DFT results

In the lab, GaAs (F-43m) shows a volume of 22.59 Å³/atom (diffraction). At the r2SCAN level, GaAs shows a volume of 22.7 Å³/atom. At the PBE+D3(BJ) level, rhombohedral In8TeSSe6 [R3m, no. 160] (ε_biax = -3% in the (0001) plane) shows a strain normal to the (0001) plane of 2.178 %. At the r2SCAN level, trigonal WMoN2 [P-3m1, no. 164] shows a density of states within about 0.2 eV of the Fermi level of 0.426 states/eV per atom and a mean Fermi velocity of 7.614 10⁵ m/s. Measurements on LaCo5 (P6/mmm) at ambient pressure find a saturation moment per atom of 1.21 μB. According to r2SCAN, CaCu5-type LaCo5 (at p = 12 GPa) has a net magnetic moment of 1.24 μB/atom. At the HSE06@PBE level, monoclinic AlTaO4 [P2/c, no. 13] shows a calculated band gap of 5.44 eV. At the vdW-DF level, monoclinic Rb2AgSbO4 [P2_1/m, no. 11] (remark: doubtful: it includes the strain energy of another functional's geometry) shows a formation energy of -1.31 eV/atom. At the LDA level, InBi [P4/nmm] (+1.5% biaxial strain in the (001) plane, other dimensions held) (remark: doubtful: the k-mesh, or the interpolation on it, may be too coarse) shows a mean Fermi velocity of 5.936 10⁵ m/s. At the PET-OMAD-S (machine-learned potential) level, orthorhombic HfZr2NbN4 [Cmmm, no. 65] (ε_biax = +0.75% in the (001) plane) shows a volume of 11.5 Å³/atom. According to GFN1-xTB (tight binding), trigonal Al3PAs2 [P3m1, no. 156] (at the lattice parameters of Ga3PAs2) has an elastic constant C44 of 24.51 GPa, a Poisson's ratio (Hill average) of 0.233, a longitudinal speed of sound in a polycrystal of 5.066 km/s, a transverse speed of sound in a polycrystal of 2.989 km/s and an elastic Debye temperature of 344.4 K. At the HSE06@PBE level, trigonal CaMg2Bi2 [P-3m1, no. 164] shows a calculated smallest direct gap of 1.164 eV. At the PBEsol level, orthorhombic RuRhCo2Al4 [Pmm2, no. 25] (+1.6% axial strain along [010] at fixed cross-section) shows a density of states within about 0.4 eV of the Fermi level of 0.414 states/eV per atom, an energy relative to the unstrained cell of 3.452 meV/atom and a uniaxial stress, positive in tension of 5.712 GPa. According to PBEsol, trigonal Mo3CrN4 [P-3m1, no. 164] has a lowest optical phonon at the zone centre (negative if imaginary) of 141.1 cm⁻¹. At the PBE level, orthorhombic InGa2As3 [Imm2, no. 44] (+4.5% axial strain along [001] at fixed cross-section) (remark: without LO-TO splitting) shows a highest zone-center phonon frequency of 230 cm-1. According to MACE-MPA-0 (machine-learned potential), tetragonal AgAuSn [I4/mmm, no. 139] (-3% axial strain in the [110] direction) has an energy relative to the unstrained cell of 4.154 meV/atom and a uniaxial stress, positive in tension of -2.156 GPa. According to LDA, monoclinic Sn2SiS4 [P2_1/c, no. 14] (+4.5% axial strain along [010] at fixed cross-section) has a mean electron effective mass of 0.86 m_e. At the rev-vdW-DF2 level, TaMoSe3Te [P3m1] shows a density of 7.893 g/cm³, a mean distance to the nearest neighbour of 2.609 Å, a lattice constant a of 3.431 Å, a lattice constant c of 13.24 Å and a mean distance from the Ta site to its 6 nearest neighbours of 2.683 Å.